Calculated properties

Task: estimate the r2SCAN, with independent particles result for B20 FeGe.
Answer: imaginary part of the film's refractive index at 193 nm 2.89 and film refractive index at 193 nm 1.86

As measured, Sr2Ta2O7 (Cmcm) has a band gap of 4.6 eV.
Q: What does hybrid DFT (HSE06) give for Sr2Ta2O7 (space group Fd-3m)?
A: The calculated direct band gap is 3.08 eV.

Q: What does DFT (r2SCAN) give for Ba3SrMg4F16 (space group Cm)?
A: The bulk modulus is 65 GPa.

When AlF3 (phase not stated) is measured, the thermal conductivity is 0.31 W/(m K) (cross-plane, 0.194-0.544 um film on sapphire).
Q: What does Boltzmann equation in r2SCAN give for beta-AlF3?
A: The fraction of the phonon thermal conductivity carried by interband tunneling at 300 K (r2SCAN BTE) is 8.51 %, the lattice thermal conductivity anisotropy κ_max/κ_min at 300 K (r2SCAN) is 1.54, the minimum over directions of the r2SCAN lattice thermal conductivity (LTC) at 300 K is 8.71 W/(m·K), the mean relative phonon linewidth at 300 K (r2SCAN) is 1.2 % and the average lattice thermal conductivity at 300 K from the Boltzmann transport equation with r2SCAN is 10.73 W/(m·K).